DFT results

We ran r2SCAN on Ag₅CrSi₂O₈ (No. 5) and found that its maximum spin magnetic moment on a single atom is 2.900 μ_B.
When Sr₄RuIrO₈ (No. 12) (-1% (010) biaxial strain) is calculated with SevenNet-0 (machine-learned potential), the volume per atom is 14.1 A^3/atom.
We ran MACE-MPA-0 (machine-learned potential) on Ca₃Ag₃PAs₂ (No. 174) (-2.4% (0001) biaxial strain) and found that its volume per atom is 20.7 A^3/atom.
We ran LDA on Mn₂BiP₂ (No. 194) and found that its electronic DOS in a window of about ±0.2 eV centered on the Fermi energy is 0.794 states/eV per atom, its spin polarization ratio near the Fermi energy is -46.55 % and its maximum spin magnetic moment on a single atom is 2.178 μ_B.
We ran PBE on a sheet of ZrTiSn2S8 (+2% biaxial strain in its plane) and found that its elastic strain energy is 7.146 meV atom⁻¹ and its avg. in-plane σ_2D (tension > 0) is 1.495 N/m.
We ran PBEsol on alpha-zirconium monosilicide (-2.4% (001) biaxial strain) and found that its electronic DOS in a window of about ±0.2 eV centered on the Fermi energy is 0.274 states/eV per atom, its elastic strain energy is 21.77 meV atom⁻¹ and its average in-plane normal stress (+ tensile, − compressive) is -8.725 GPa.
When Ca2NdIn (Fm-3m) is calculated with PBE, the magnetic moment is 1.17 μB/atom.
We ran rev-vdW-DF2 on Fe2CoNi (P4/mmm) (-2.25% uniaxial strain along [100], other dimensions held) and found that its magnetic moment is 1.65 μB/atom.
We ran PBE+D3(BJ) on Cu₄OS (No. 215) (-2% axial strain in the [111] direction) and found that its elastic strain energy is -0.051 meV atom⁻¹ and its σ (uniaxial, tension positive) is 0.044 GPa.
We ran GW (G0W0@PBE) on cubic indium phosphide (No. 216) (+3% biaxial strain in (001), no Poisson relaxation) and found that its theoretical lowest direct bandgap is 0.728 eV. Measurements on unstrained InP (F-43m) find a band gap of 1.29 eV (298 K).
We ran LDA on Sn5Si2C (P3m1) and found that its electronic DOS in a window of about ±0.2 eV centered on the Fermi energy is 0.309 states/eV per atom.
When Sr₂Ca₂As₂O (No. 35) is calculated with rev-vdW-DF2, the hole effective mass (harmonic mean over directions) is 0.338 m₀.
When Ta₃VO₁₀ (No. 6) (at a pressure of 3 GPa) is calculated with LDA, the longest center-to-vertex distance in the Ta coordination polyhedron is 2.230 angstrom and the relative volume variation is -2.791 %.
When Al6PAs2Sb3 (P3m1) is calculated with r2SCAN, the volume per atom is 25.7 A^3/atom.
We ran r2SCAN on Cu2Al3 (P-3m1) (-0.8% biaxial strain in the (0001) plane) and found that its volume per atom is 14.3 A^3/atom.
We ran r2SCAN+D3(BJ) on 4H-gallium selenide ([112̄0] axis strained by +1%, remaining dimensions unchanged) and found that its hole effective mass (harmonic mean over directions) is 0.305 m₀, its elastic strain energy is 0.683 meV atom⁻¹ and its σ (uniaxial, tension positive) is 1.018 GPa. Measurements on GaSe (P63mc) find a hole mass of 2.16 m_e (film, 1 layer, in the basal plane, room-temperature ARPES).